DFT results

compound  space group  case  functional  net moment [μB/atom]  expt.
Fe2Pd3Au  P4/mmm  -  DFT (LDA)  1.08  -
Heusler Co2FeSi  -  +0.75% (001) biaxial strain  DFT-HSE06  1.50  unstrained Co2FeSi (L2_1 Heusler, Fm-3m): saturation moment per atom 1.492 μB (5 K, SQUID magnetometry)
HfFe4Pd  F-43m  -  DFT (LDA)  1.32  -
ZnNi2Sb  Fm-3m  using the MgNi2Sb cell parameters  OFR2  0.00  -
CuF3  C2/m  -1.6% biaxial strain in the (001) plane  rVV10  0.50  -
Ta2AlCo5  C222  +2.4% strain along [100], no Poisson relaxation  DFT (LDA)  0.23  -
La2CrMoO8  C2  uniaxially strained by +1% along [001]  DFT-PBEsol  0.17  -
Ni4Au  C2/m  using the Pt4Au cell parameters  WC  0.57  -
SrRuNiO6  P312  -  PBEsol+SOC  0.21  -
FeCo4  R-3m  -  DFT (LDA)  1.74  Fe0.2Co0.8 (alloy): saturation moment per atom 1.95 μB
Mn2CoSn  F-43m  +2.4% strain along [111], no Poisson relaxation  revTPSS  2.12  unstrained Mn2CoSn (F-43m): saturation moment per atom 0.745 μB (polycrystal, 5 K, SQUID)
CaFeOS  P21  -1.2% (100) biaxial strain  r²SCAN+rVV10  0.00  -
Re2FeAl  Pmmm  -  mTASK  0.68  -
ZrFeIrIn  F-43m  using the TiFeIrIn cell parameters  DFT-r2SCAN  0.00  -
FeCo5  P-62m  -  DFT-r2SCAN  1.92  -
MnCoNiCd  F-43m  -  DFT-HSE06  1.58  -
NbNiSi2  P4/nmm  -  HSE12s  0.24  -
RuNO2F6  Cmmm  at 6 GPa  optPBE-vdW  0.30  -
tetragonal MnN  -  uniaxially strained by +1.5% along [110]  DFT-r2SCAN  0.00  -
Cd5NiO6  C2/m  -  DFT-HSE06  0.17  -
Fr2MnI2Cl4  I4/mmm  -0.5% biaxial strain in the (001) plane  DFT-PBEsol  0.33  -
TiSTe  P-6m2  at p = 4.5 GPa  DFT (LDA)  0.00  -
DyVO4  I41/amd  -  DFT-HSE06  0.83  -
LaFe2Si  C2/m  -  DFT (LDA)  0.75  -